Calculated properties

Compound & Space group & System & Functional & Remark & Result & experiment \\
\hline
RhIr₃Mn₄Si₄ & Pm & - & LAK & - & net magnetic moment 1.3 μB per atom & - \\
ZrSnTe4 & P-3m1 & - & DFT (r2SCAN) & - & density of states within about 0.2 eV of the Fermi level 0.287 states/eV per atom & - \\
HgZn3Te4 & P3m1 & -1.5% biaxial strain in the (11-20) plane & DFT (r2SCAN) & - & theoretical smallest direct gap 0.879 eV & - \\
Zn₆S₃SeTe₂ & P3m1 & +0.8% equibiaxial strain in (0001) & DFT (PBE) & - & hole mass (harmonic mean over directions) 0.318 m_e & - \\
Hf3CoNi2P3 & Amm2 & - & PET-OMat-S (machine-learned potential) & - & bulk modulus 179 GPa & - \\
Bi₈Se₃S & P3m1 & - & DFT (PBE) & - & formation energy -0.1 eV per atom & - \\
bcc Ta & - & - & DFT-LDA & - & density of states within about 0.2 eV of the Fermi level 1.324 states/eV per atom; mean Fermi velocity 6.108 10⁵ m/s & - \\
MnS & R3̄m & -0.75% equibiaxial strain in (0001) & PET-OMat-S (machine-learned potential) & - & highest zone-centre vibration of the computed cell 279.6 cm⁻¹ & - \\
ZnHg₂PbTe₄ & Aem2 & - & HSE06@PBE & - & theoretical band gap 0.9 eV & - \\
TiHfSr₂O₆ & I4/m & - & DFT (PBE) & - & formation energy -3.4 eV per atom & - \\
Ag₂Se & Pn3̄m & at 1.5 GPa & PBEsol+D3(BJ) & - & volume 27 Å³ per atom & Ag2Se (P212121) at ambient pressure: volume 19.80 Å³/atom (diffraction) \\
α-ZrSi & Pnma & +3% biaxial strain in the (001) plane, other dimensions held & PET-OMat-S (machine-learned potential) & - & energy relative to the unstrained cell 29.43 meV/atom; mean in-plane stress, positive in tension 8.333 GPa & - \\
LiK₅F₆ & P3̄m1 & - & DFT (PBE) & - & volume 18 Å³ per atom & - \\
NiCoGeSi & Pmc2₁ & under uniaxial strain of -1.5% in the [100] direction & DFT (PBE) & - & longest distance from Ni to its first shell of neighbours 2.792 Å; mean transverse strain 0.605 % & - \\
MnHgTe₂ & R3m & - & DFT (PBEsol) & not the ground state & theoretical band gap 0.0 eV & - \\
TaNbMoP3 & R3 & - & DFT (PBEsol) & - & volume 15 Å³ per atom & - \\
rhombohedral BiFeO3 & R3c & -2% uniaxial strain along [0001] & DFT (PBEsol) & - & lattice constant a 5.565 Å; lattice constant c 13.36 Å; density 8.699 g/cm³; mean distance to the nearest neighbour 2.012 Å; shortest distance from O to its first shell of neighbours 1.937 Å; longest distance from O to its first shell of neighbours 2.429 Å & unstrained BiFeO3 (R3c): density 8.38 g/cm³ (bulk); unstrained BiFeO3 (rhombohedral perovskite, R3c): a = 5.574, c = 13.858 Å (powder, calcined at 860 C, multiphase sample, XRD Rietveld) \\
TiZrHf₃N₅ & Imm2 & -0.75% equibiaxial strain in (001) & SevenNet-l3i5 (machine-learned potential) & - & energy relative to the unstrained cell 1.842 meV/atom; mean in-plane stress, positive in tension -3.450 GPa & - \\
Pt₃Ir₃Ti₂B₂ & P4mm & - & MACE-MPA-0 (machine-learned potential) & - & formation energy -0.4 eV per atom & - \\
SrCdF4 & R-3m & - & PET-MAD-S 1.6 (machine-learned potential) & - & shear modulus (Hill average) 30.85 GPa; Young's modulus (Hill average) 83.15 GPa; elastic constant C11 126.2 GPa; elastic constant C12 72.57 GPa; elastic constant C13 71.73 GPa; elastic constant C33 134.2 GPa & - \\
AlIn₃N₄ & Pm & under uniaxial strain of +2% in the [100] direction & PET-OMAD-S (machine-learned potential) & - & volume 14 Å³ per atom & - \\
ScTaO4 & P-4m2 & at 8 GPa & GW (G0W0@PBE) & - & theoretical smallest direct gap 4.337 eV & - \\
W₂Ta₃C₅ & R3̄m & under +3.6% shear between [11̄00] and [112̄0] & DFT (PBEsol) & - & density of states within about 0.2 eV of the Fermi level 0.335 states/eV per atom; energy relative to the unstrained cell 9.656 meV/atom; shear stress 7.956 GPa & - \\
GaAlNAs & P3m1 & - & DFT (r2SCAN) & - & formation energy -0.3 eV per atom & - \\